Computed values

crystal & space group & system & method & remark & result & measured \\
\hline
orthorhombic Pd3Cu2Ge & #65 & ε = -3% along [010], all other strain components zero & r²SCAN & - & electronic density of states near the Fermi level (within about 0.2 eV) 0.239 states/eV per atom; energy difference ΔE with respect to the unstrained lattice 9.499 meV atom⁻¹; stress along the uniaxial loading direction (positive for tension) -7.724 GPa & - \\
rhombohedral YCd & #166 & - & GGA-PBEsol & - & electronic density of states near the Fermi level (within about 0.4 eV) 0.961 states/eV per atom; shear modulus (VRH average) 30.17 GPa; Hill-averaged Young's modulus 78.31 GPa; elastic constant C11 116.2 GPa; elastic constant C12 43.99 GPa; elastic constant C13 33.47 GPa & - \\
monoclinic PbSiGe2 & #12 & - & PET-OMat-S (machine-learned potential) & without LO-TO splitting & maximum zone-center phonon frequency (no LO-TO splitting) 351 cm-1 & - \\
Mn3FeAu2C2 & Pm & - & GGA-PBEsol & - & bulk modulus B 187 GPa & - \\
tetragonal Ca2Pb3Bi2O2 & #115 & - & LDA (VWN) & - & calculated band gap 0.0 eV & - \\
monoclinic CsAgPdO2 & #12 & - & HSE & - & calculated band gap 1.3 eV & - \\
monoclinic TaNb2Ru6Pt3 & #12 & - & r2SCAN+SOC & - & formation energy from the elements -0.5 eV per atom & - \\
hexagonal SrAu3Zn2 & #191 & - & GGA-PBEsol & - & elastic constant C33 149.4 GPa; elastic constant C44 37.17 GPa; direction-averaged ω_p 6.790 eV; ω_p (basal plane) 5.611 eV; ω_p ∥ c 8.681 eV; (ρλ)_avg over directions 10.89 10⁻¹⁶ Ω m² & - \\
trigonal AlAsSiSe & #156 & - & LDA & - & bulk modulus B 33 GPa & - \\
MgVGe & P4/nmm & at 6 GPa & HSEsol & - & electronic density of states near the Fermi level (within about 0.2 eV) 0.406 states/eV per atom & - \\
monoclinic Cs2BaMg2S4 & #12 & - & r²SCAN & - & frequency of the lowest Γ-point optical mode (negative values denote imaginary frequencies) 37.91 cm-1; ⟨ε_∞⟩ 3.620; long-wavelength index of refraction (isotropic average) 1.903 & - \\
hexagonal Cu6AlGe & #187 & - & r2SCAN+SOC & - & electronic density of states near the Fermi level (within about 0.2 eV) 0.309 states/eV per atom & - \\
ZnGa4P4S & R3m & - & PET-MAD-S 1.6 (machine-learned potential) & without LO-TO splitting & maximum zone-center phonon frequency (no LO-TO splitting) 384 cm-1 & - \\
Sr2PtH4 & I4/mmm & +1% biaxial strain in the (001) plane & HSE & - & frequency of the lowest Γ-point optical mode (negative values denote imaginary frequencies) 78.76 cm-1 & - \\
triclinic KCaI2Br & #1 & +3% biaxial strain in (001), no Poisson relaxation & GGA-PBEsol & - & energy difference ΔE with respect to the unstrained lattice 7.701 meV atom⁻¹; mean in-plane stress σ_∥ (positive = tensile) 0.950 GPa & - \\
B2 CoFe & Pm-3m & -3% biaxial strain in the (111) plane, other dimensions held & LAK & - & magnetic moment per atom 2.4 μ_B/atom & unstrained Fe0.5Co0.5 (Pm-3m): saturation moment per atom = 2.42 μB (magnetization) \\
orthorhombic Ti2Rh2Co3Ni & #69 & - & r²SCAN & - & frequency of the lowest Γ-point optical mode (negative values denote imaginary frequencies) 109.9 cm-1 & - \\
cubic scandium monoselenide (ScSe) & #216 & - & rSCAN & - & formation energy from the elements -1.5 eV per atom & - \\
orthorhombic AgNi5 & #65 & - & r²SCAN & - & magnetic moment per atom 0.6 μ_B/atom & - \\
rhombohedral Ti3C2 & #167 & - & r2SCAN+SOC & - & volume 12 Å³/atom & - \\
orthorhombic ordered Cd0.2Hg0.8Te & #44 & - & r²SCAN & doubtful & average κ_L at 300 K 0.811 W/m·K; average lattice thermal conductivity of the isotopically pure crystal at 300 K 0.812 W/m·K & - \\
zinc-blende BP & F-43m & - & PET-OMat-S (machine-learned potential) & - & average κ_L at 300 K 415.6 W/m·K; average lattice thermal conductivity of the isotopically pure crystal at 300 K 463.8 W/m·K & thermal conductivity = 540 W/(m K) \\
tetragonal Ta2MoCo & #123 & - & r²SCAN & - & volume 15 Å³/atom & - \\
PbMg2H6 & P4/mmm & - & vdW-DF-C09 & doubtful & CBM effective mass 0.40 m0 & - \\
α-molybdenum ditelluride & - & under uniaxial strain of -1% in the [11-20] direction & rev-vdW-DF2 & - & frequency of the lowest Γ-point optical mode (negative values denote imaginary frequencies) 24.53 cm-1; average κ_L at 300 K 15.98 W/m·K; lattice thermal conductivity perpendicular to the c axis at 300 K 22.80 W/m·K; average lattice thermal conductivity of the isotopically pure crystal at 300 K 16.97 W/m·K & unstrained MoTe2 (P63/mmc): thermal conductivity = 2.5 W/(m K) (single crystal, along c, 300 K, TDTR), thermal conductivity = 19 W/(m K) (single crystal, in the basal plane, 300 K, beam-offset TDTR) \\
monoclinic K2HOCl & #11 & under uniaxial strain of +2% in the [001] direction & GGA-PBEsol & - & frequency of the lowest Γ-point optical mode (negative values denote imaginary frequencies) 55.85 cm-1; ⟨ε_∞⟩ 2.422; long-wavelength index of refraction (isotropic average) 1.556 & - \\
orthorhombic Hf2TaAlC4 & #47 & - & HSE & - & formation energy from the elements -0.6 eV per atom & - \\
rhombohedral tantalum diselenide (TaSe2) & #166 & - & rVV10 & without LO-TO splitting & maximum zone-center phonon frequency (no LO-TO splitting) 251 cm-1 & - \\
tetragonal SrCaNb2N2O4 & #107 & - & r²SCAN & - & ⟨ε_∞⟩ 4.779; long-wavelength index of refraction (isotropic average) 2.186; refractive index difference n_e − n_o 0.073 & - \\
ZnGa2SiN4 & Pmm2 & - & LDA & - & volume 11 Å³/atom & - \\
triclinic Pt3Se2S6 & #1 & - & r²SCAN & - & formation energy from the elements -0.2 eV per atom & - \\
gray As & R-3m & -3% uniaxial strain along [11-20] & r2SCAN+D3(BJ) & - & electronic density of states near the Fermi level (within about 0.2 eV) 0.115 states/eV per atom; energy difference ΔE with respect to the unstrained lattice 5.442 meV atom⁻¹; stress along the uniaxial loading direction (positive for tension) -2.456 GPa & - \\